Simulation summary

Crystal  Symmetry  Case  Theory  Remark  Result  measured
Cu2O  Pn-3m  -3% uniaxial strain along [111]  PBE+D3  without LO-TO splitting  highest zone-center phonon 630 cm-1  unstrained Cu2O (Pn-3m): highest zone-centre phonon 79 meV (Γ4- (Γ15-) mode)
MnTe  I-4m2, No. 119  -  DFT (LDA)  -  elastic Debye temperature 83.71 K  MnTe (hexagonal, P63/mmc): Debye temperature 160 K
ordered VW0.5Mo0.5Si4  Cmm2, No. 35  -  DFT-PBEsol  -  density of states within about 0.4 eV of the Fermi level 0.322 states/eV per atom  -
14H-SiC  P3m1, No. 156  (0001)-plane biaxial strain: +1%  GFN1-xTB (tight binding)  -  electron effective mass 0.63 m_e  unstrained SiC (phase not stated): electron mass 0.6 m_e
ordered Ta0.75Nb0.25C  Pm-3m, No. 221  -  DFT-PBEsol  -  lattice constant a 4.443 Å; density 12.95 g/cm³; mean distance to the nearest neighbour 2.221 Å  -
RbF  P63/mmc, No. 194  -  DFT (LDA)  -  volume 24.1 Å³/atom  RbF (Fm-3m): volume 22.43 Å³/atom (diffraction)
PtZrS4  P-1, No. 2  -  DFT (LDA)  doubtful: it includes the strain energy of another functional's geometry  formation energy -1.14 eV/atom  -
Fe4DySi2  Pmn21, No. 31  -  DFT-PBE  -  volume 13.5 Å³/atom  -
Cd4Mg2Se3Te3  P3m1, No. 156  -  DFT-PBE  -  calculated band gap 0.51 eV  -
RbO4Cl  F-43m, No. 216  (001)-plane biaxial strain: +2.4%  PET-OMAD-S (machine-learned potential)  -  energy relative to the unstrained cell 1.110 meV/atom; mean in-plane stress, positive in tension 0.348 GPa  -
InGaAlN3  P3m1  -  DFT-PBEsol  -  shear modulus (Hill average) 81.91 GPa; Young's modulus (Hill average) 211.6 GPa; elastic constant C11 295.9 GPa; elastic constant C12 105.3 GPa; elastic constant C13 89.51 GPa  -
ordered In0.5Al0.5N  P3m1, No. 156  (0001)-plane biaxial strain: -0.8%  DFT-PBEsol  -  calculated smallest direct gap 0.900 eV  In0.5Al0.5N (alloy, wurtzite, P63mc): optical gap 2.56 eV (film, sputtered on sapphire, degenerate n-type 10^20-10^21 cm-3, Burstein-Moss shifted)